Hf3ZrO8 in P-4m2, -1% biaxial strain in the (100) plane | r2SCAN | volume per atom: 10.9 A^3/atom
Na-Zn compound NaZn2 in #191, at p = 8 GPa | PW91 (remark: doubtful) | average Fermi velocity: 9.878 10⁵ m/s
Ga5SbP6 in P3m1 | PBEsol | ρ_calc: 4.234 g/cm^3 | average nearest-neighbor distance: 2.374 angstrom | lattice parameter a: 3.842 angstrom | cell parameter along the c axis: 20.14 angstrom | avg. NN distance at the Sb site (4 neighbors): 2.728 angstrom
3C-silicon carbide in #216, at p = 2.5 GPa | PBE | volume per atom: 10.4 A^3/atom; vs experiment: SiC (F-43m) at ambient pressure: volume 10.35 Å³/atom (diffraction)
Te2MoO9 in Cmmm | PBEsol | ρ_calc: 4.745 g/cm^3 | average nearest-neighbor distance: 1.894 angstrom | lattice parameter a: 7.225 angstrom | b: 12.69 angstrom | cell parameter along the c axis: 3.781 angstrom | avg. NN distance at the Te site (6 neighbors): 1.903 angstrom
LiNbO3-type magnesium titanate in #161 | rigid-ion Morse (force field) | bulk modulus B0: 195 GPa; vs experiment: MgTiO3 (R-3): bulk modulus 161 GPa (single crystal, high-pressure single-crystal X-ray diffraction)
SrLaMn3O7 (strontium lanthanum manganese oxide) in #4 | r2SCAN | calculated k-mesh bandgap (can be wider than the actual bandgap, values under 0.1 eV given as 0): 0.62 eV
W3NbSe5Te3 in #8, (100) in-plane biaxial strain of +2% | rev-vdW-DF2 | volume per atom: 24.0 A^3/atom
SnGe (tin germanide) in #166 | PBE | frequency of the lowest Γ-point optical mode (negative values denote imaginary frequencies): 41.68 cm⁻¹
CrSe2O6 in P21/c | r2SCAN (remark: doubtful: it includes the strain energy of another functional's geometry) | heat of formation: -1.22 eV/atom
TiZrSrBaO6 in #25 | LDA | frequency of the lowest Γ-point optical mode (negative values denote imaginary frequencies): 58.99 cm⁻¹ | mean high-frequency relative permittivity: 5.241 | n∞ (orientational average): 2.289
LuAlZr2O7 (lutetium aluminum zirconium oxide) in #74 | PBE | calculated Eg (direct): 1.159 eV
TiMo3N4 (titanium molybdenum nitride) in #10, (100) in-plane biaxial strain of -2.4% | r2SCAN | maximum first-shell bond length around nitrogen: 2.183 angstrom | εzz (z normal to the (100) plane): 1.955 %
W-Cr compound W6Cr7 in #166, (0001) in-plane biaxial strain of -1.5% | PBE (remark: doubtful: the average over energy may be far from the value at the Fermi level itself, and can even change the other way) | DOS near EF (about ±0.4 eV): 1.046 states/eV per atom
WCSe, sheet, +1.5% biaxial strain in its plane | PBEsol | calculated E_gap: 0.00 eV
Sr2ZrRuO6 (strontium zirconium ruthenium oxide) in #123 | RPBE (remark: doubtful) | DOS near EF (about ±0.2 eV): 0.263 states/eV per atom | largest local spin magnetic moment μ_spin: 1.399 μ_B